{"formula": "BaCa", "sg": "Pm-3m", "xc": "PBEsol, quasi-harmonic to first order", "average linear thermal expansion coefficient at 300 K (PBEsol) [×10⁻⁶ K⁻¹]": 20.3, "PBEsol Grüneisen parameter γ at 300 K": 0.87, "isochoric thermal pressure coefficient at 300 K calculated with the PBEsol functional [MPa/K]": 0.75}
{"formula": "KNi3HgS2", "sg": "R-3m", "xc": "DFT-r2SCAN", "ρ [g/cm^3]": 5.46, "formation energy ΔEcp relative to the most competing phases [meV/atom]": 37, "atomisation energy per atom [eV per atom]": 3.55, "DOS(EF) [per eV per atom]": 0.41}
{"formula": "tungsten digermanide (WGe2)", "sg": "I4/mmm", "xc": "phonons alone in r²SCAN, at 300 K", "electron mean free path at 300 K [nm]": 14.9}
{"formula": "Li3Pd2", "sg": "R-3m", "xc": "phonons alone in PBEsol, at 300 K", "electron mean free path at 300 K [nm]": 32.2}
{"formula": "CsGa(SeO3)2", "sg": "R-3m", "case": "temperature: 300", "xc": "Boltzmann equation in PET-MAD, on a structure that the potential relaxed and DFT didn't", "coherence (tunnelling) conductivity normalised to total κL at 300 K (BTE, MLIP force constants) [%]": 8, "4ph share of the total scattering rate of heat-carrying phonons at 300 K (phonon BTE with an ML potential) [%]": 12, "κ-weighted median phonon MFP (MLIP, BTE, 300 K) [nm]": 9.7}
{"formula": "TiS", "sg": "P-6m2", "xc": "r²SCAN+rVV10", "Ti quadrupolar asymmetry parameter ηQ": 0.00, "quadrupolar coupling constant CQ for ⁴⁹Ti [MHz]": 2.65}
{"formula": "Cs4Ge2BrCl7", "sg": "Cm", "xc": "r²SCAN+rVV10", "heat of formation [eV per atom]": -1.7}
{"formula": "LiSrGaN2", "sg": "P21/c", "xc": "r²SCAN+rVV10", "mean atomic volume [Å^3/atom]": 13, "expt.": "LiSrGaN2 (C2/m): volume 13.00 Å³/atom (diffraction)"}